{"compound": "monoclinic Sn4Se5S3", "space_group": "No. 8", "system": "ε_[100] = +1%, uniaxial", "method": "HSE06@PBE", "calculated smallest valence-to-conduction band gap at the same k-point [eV]": 1.027}
{"compound": "ilmenite-type SnMgO3", "space_group": "No. 148", "system": "at 2.5 GPa", "method": "GGA-PBE", "calculated smallest valence-to-conduction band gap at the same k-point [eV]": 3.110}
{"compound": "monoclinic AlB5Sb6", "space_group": "No. 6", "method": "vdW-DF-C09", "remark": "doubtful: the gap is so narrow that the bands may be crossed or inverted", "calculated smallest valence-to-conduction band gap at the same k-point [eV]": 0.295}
{"compound": "CuAu-ordered Ga2PAs", "space_group": "No. 115", "system": "at the lattice parameters of Al2PAs", "method": "RPBE", "calculated smallest valence-to-conduction band gap at the same k-point [eV]": 0.949, "experimental value": "GaP0.5As0.5 (alloy, F-43m): smallest direct gap 2.04 eV (polycrystal, 1e+17 carriers per cm³, 300 K, electroreflectance)"}
{"compound": "Al2GaN3", "space_group": "I4/mmm", "method": "GGA-PBE", "calculated smallest valence-to-conduction band gap at the same k-point [eV]": 3.504, "experimental value": "Al2GaN3 (alloy, P63mc): band gap 4.87 eV (film, optical transmittance and reflectance)"}
{"compound": "trigonal HfSi5C6", "space_group": "No. 156", "method": "r²SCAN", "calculated smallest valence-to-conduction band gap at the same k-point [eV]": 1.596}
{"compound": "inverse spinel SnMg2O4", "space_group": "No. 74", "system": "+3% shear deformation between [010] and [001]", "method": "HSE06@PBE", "calculated smallest valence-to-conduction band gap at the same k-point [eV]": 4.146}
{"compound": "hexagonal W3MoS8 (tungsten molybdenum sulfide)", "space_group": "No. 187", "system": "-4.5% biaxial strain parallel to (0001)", "method": "r²SCAN", "calculated smallest valence-to-conduction band gap at the same k-point [eV]": 2.112, "experimental value": "Mo0.25W0.75S2 (alloy, P63/mmc): optical gap 1.9 eV (1 layer, reflectance contrast at room temperature)"}
{"compound": "tetragonal HfZrO4 (hafnium zirconium oxide)", "space_group": "No. 115", "system": "-3% biaxial strain parallel to (100)", "method": "r²SCAN", "calculated smallest valence-to-conduction band gap at the same k-point [eV]": 4.718}
{"compound": "Li2TiGeO5", "space_group": "P4/nmm", "system": "at 10 GPa", "method": "LDA", "calculated smallest valence-to-conduction band gap at the same k-point [eV]": 3.996}
{"compound": "fluorite TiO2", "space_group": "No. 225", "method": "GFN1-xTB (tight binding)", "calculated smallest valence-to-conduction band gap at the same k-point [eV]": 0.562, "experimental value": "TiO2 (anatase, I41/amd): smallest direct gap 3.5 eV"}
{"compound": "MoSeTe", "system": "sheet, in-plane uniaxial ε = +1.5%, ⊥ shortest lattice translation", "method": "HSE06@PBE", "calculated smallest valence-to-conduction band gap at the same k-point [eV]": 1.659}
{"compound": "monoclinic SnGe3O8", "space_group": "No. 12", "method": "GGA-PBE", "calculated smallest valence-to-conduction band gap at the same k-point [eV]": 0.878}
{"compound": "YTaO4", "space_group": "I-4m2", "method": "HSE06", "calculated smallest valence-to-conduction band gap at the same k-point [eV]": 4.439, "experimental value": "YTaO4 (C2/c): band gap 5.0 eV (transmittance)"}
{"compound": "tetragonal HfZr3O8 (hafnium zirconium oxide)", "space_group": "No. 115", "system": "+1.5% biaxial strain parallel to (100)", "method": "PBE0@PBE", "calculated smallest valence-to-conduction band gap at the same k-point [eV]": 6.828}
{"compound": "hexagonal GaN", "method": "GGA-PBEsol", "calculated smallest valence-to-conduction band gap at the same k-point [eV]": 1.583, "experimental value": "band gap 3.44 eV (2H, direct)"}